Simulation summary

Ge4Si7C (P3m1) by HISS -> calculated min. direct gap 0.226 eV
Li2CoCrO4 (C2/m), +1% uniaxial strain along [001] by hybrid DFT (HSE06) -> calculated band gap E_g 3.75 eV
C₇H₄Cl₂O (P2₁), +3% biaxial strain in (001), no Poisson relaxation by r²SCAN+D3(BJ) -> calculated min. direct gap 3.001 eV
CdTiWO₆ (cadmium titanium tungsten oxide) (P3̄1c) by PET-MAD-S 1.6 (machine-learned potential) -> K_0 133 GPa
9R-ZnS by PET-OMat-S (machine-learned potential) -> isotropic shear modulus μ (Hill approximation) 34.99 GPa, E_VRH 90.30 GPa, C11 122.0 GPa, C12 52.97 GPa, C13 39.91 GPa, C33 136.9 GPa [measured: ZnS (F-43m): Young's modulus 87.6 GPa; ZnS (cubic, F-43m): shear modulus 33 GPa (polycrystal, 293 K)]
C₄H₆O₂S₂ (P1̄), at a pressure of 3 GPa by HSE06+D3 -> longest O bond length in the first coordination shell 1.232 Å, volumetric strain -15.06 %
intermetallic TiReFe₄ (F4̄3m), keeping the TiMnFe₄ lattice by PBEsol+DMFT -> maximum long-time d-shell magnetic moment in the paramagnetic phase 0.998 μB, largest instantaneous d-shell magnetic moment 2.054 μB, mass enhancement factor 2.151
intermetallic PtCu₅ (C2/m) by DFT (r2SCAN) -> density of states within about 0.2 eV of the Fermi energy 0.303 states/eV per atom
CdMgCa₂Sr₂P₄ (Cm), [100] axis strained uniaxially by +2% by DFT (PBEsol) -> mean atomic volume 24.3 Å^3/atom
L12 Ir₃U by DFT (r2SCAN) -> mean atomic volume 16.3 Å^3/atom [measured: volume 16.45 Å³/atom (diffraction)]
PtPdSb4 (Fd-3m) by OFR2 -> density of states within about 0.4 eV of the Fermi energy 0.349 states/eV per atom
Ta2Ir5Mn (Amm2) by DFT (r2SCAN) -> density of states within about 0.2 eV of the Fermi energy 0.428 states/eV per atom, electron spin polarization in an energy window around E_F 4.45 %, largest single-site spin moment (m_max) 3.334 μB